First-principles data

crystal & space group & system & theory & bulk modulus K [GPa] & observed \\
\hline
MgTe & Fm-3m & - & PBE+SOC & 46 & - \\
In3GaN2As2 & No. 25 & - & PET-MAD-S 1.6 (machine-learned potential) & 90 & - \\
Sr2H2ClBr & No. 99 & - & SevenNet-l3i5 (machine-learned potential) & 31 & - \\
rock-salt barium selenide & - & - & PET-OMat-S+D3(BJ) (machine-learned potential) & 38 & bulk modulus = 36 GPa (rock-salt) \\
PbSnO2 & No. 99 & - & rev-vdW-DF2 & 36 & - \\
zinc telluride (ZnTe) & No. 180 & - & DFT (LDA) & 71 & ZnTe (cubic ZnS type, F-43m): bulk modulus = 51 GPa (mean cation polyhedral modulus, equals crystal's by symmetry) \\
PdPt & P4/mmm & on the lattice of PdNi & DFT (PBEsol) & 536 & - \\
Sr3Zr2TiO9 & No. 65 & - & DFT (PBEsol) & 164 & - \\
Zr3Mo3C2N4 & No. 164 & - & DFT (PBEsol) & 274 & - \\
Sc2PbSnO6 & R3 & - & MACE-MPA-0 (machine-learned potential) & 138 & - \\
Al4PAs3 & No. 121 & - & GFN1-xTB (tight binding) & 68 & - \\
zinc chloride (ZnCl2) & No. 137 & - & DFT (LDA) & 41 & ZnCl2 (low-pressure phase): bulk modulus = 15.1 GPa \\
RuPdIrSi6 & P3m1 & - & MACE-MPA-0 (machine-learned potential) & 164 & - \\
In3PAsSb & No. 8 & - & PET-OMat-S (machine-learned potential) & 46 & - \\
C15 NaPt2 & Fd-3m & - & DFT (r2SCAN) & 139 & - \\
AgCuCl2 & No. 160 & - & DFT (PBE) & 37 & - \\
In3GaP4 & No. 215 & - & PBE+D3(BJ) & 70 & - \\
Pb2SSe & C2/m & - & DFT (r2SCAN) & 54 & - \\
NaPtInPb & No. 216 & - & PET-OMat-S (machine-learned potential) & 62 & - \\
MgGa3 & No. 221 & on the lattice of LuGa3 & DFT (PBEsol) & 60 & - \\
InGa3Te4 & P3m1 & - & PET-MAD-S 1.6+D3(BJ) (machine-learned potential) & 24 & - \\
Mn3Co2Ni7 & P2/m & - & MACE-MPA-0 (machine-learned potential) & 186 & - \\
Hf2TiNbN4 & No. 160 & - & PET-OMAD-S (machine-learned potential) & 262 & - \\
In2AlP3 & No. 156 & on the lattice of In2AlAs3 & PET-OMAD-S (machine-learned potential) & 41 & - \\
RuPdSi2 & No. 4 & - & PET-OMat-S (machine-learned potential) & 196 & - \\
KYF2I2 & R3m & - & SevenNet-l3i5+D3(BJ) (machine-learned potential) & 30 & - \\
InScAl2N4 & No. 156 & - & DFT (PBE) & 155 & - \\
cubic cesium hexabromostannate & - & - & DFT (PBEsol) & 11 & bulk modulus = 11 GPa (powder, synchrotron X-ray diffraction to 20 GPa) \\
PbGe & No. 216 & on the lattice of SnGe & vdW-DF-cx & 65 & - \\
Cd2Hg2S3Te & No. 156 & - & PET-OMat-S (machine-learned potential) & 44 & - \\
PdMg & No. 123 & - & PET-OMAD-S (machine-learned potential) & 99 & - \\
SnSi5Ge6 & P3m1 & - & SevenNet-l3i5 (machine-learned potential) & 68 & - \\